Task: estimate the PBEsol result for LiSc (P4/nmm) (P4/nmm order with 17% unlike pairs).
Answer: energy of formation 0.07 eV/atom

Task: estimate the PBEsol result for LiNiOS (R3m) (P = 16 GPa).
Answer: lattice constant a 2.936 Å, lattice constant c 15.37 Å, density 4.937 g/cm³, mean distance to the nearest neighbour 1.990 Å, shortest distance from Ni to its first shell of neighbours 2.020 Å and longest distance from Ni to its first shell of neighbours 2.146 Å

Q: What does PBE give for TiMoRuCo (Pmmm)?
A: The volume is 14.0 Å³/atom.

Q: What does MACE-MPA-0 (machine-learned potential) give for KCo₂Zn₉ (P6/mmm) (remark: without LO-TO splitting)?
A: The top optical phonon is 294 cm-1.

Task: estimate the SevenNet-0 (machine-learned potential) result for Sn₂GeSiO₈ (P2).
Answer: energy of formation -1.86 eV/atom

Task: estimate the rSCAN result for WAg (Pmma).
Answer: theoretical band gap 0.00 eV

Task: estimate the PBEsol result for a sheet of PtSSe (-1.5% biaxial strain in its plane).
Answer: energy relative to the unstrained cell 5.705 meV/atom and mean in-plane stress, positive in tension -1.605 N/m

Task: estimate the PBEsol result for PbSi₇C₈ (Pm).
Answer: volume 11.2 Å³/atom

Task: estimate the HSE06 result for a sheet of GeSb2Se4.
Answer: theoretical smallest direct gap 0.620 eV

Task: estimate the LDA result for AlInGa₆P₂As₆ (Cm).
Answer: lattice constant a 13.76 Å, lattice constant b 7.931 Å, lattice constant c 7.947 Å, density 5.022 g/cm³, mean distance to the nearest neighbour 2.401 Å and β of the conventional cell 125.2 °

Task: estimate the PBE result for ordered W₀.₅Mo₀.₅ (Cmmm) (-1.2% (001) biaxial strain).
Answer: lowest optical phonon at the zone centre (negative if imaginary) 138.7 cm⁻¹

Q: What does PBEsol give for MnPd (C2/m) (P = 6 GPa)?
A: The volume is 13.5 Å³/atom.
When MnPd (P4/mmm) at ambient pressure is measured, the volume is 14.84 Å³/atom (diffraction).

Task: estimate the HSE06@PBE result for ordered MoS₀.₅Se₁.₅ (P3̄m1) (-0.75% (0001) biaxial strain).
Answer: theoretical band gap 1.04 eV

Q: What does rev-vdW-DF2 give for TaNbMo2S8 (Imm2) (-1% biaxial strain in the (010) plane) (remark: doubtful)?
A: The density of states within about 0.4 eV of the Fermi level is 0.343 states/eV per atom.

Task: estimate the PBE+U result for RbSrCrO3 (Cmce).
Answer: largest spin moment on one atom 2.810 μB

Task: estimate the PBEsol result for ordered Ga₀.₅Al₀.₅P (P3m1).
Answer: lowest optical phonon at the zone centre (negative if imaginary) 86.72 cm⁻¹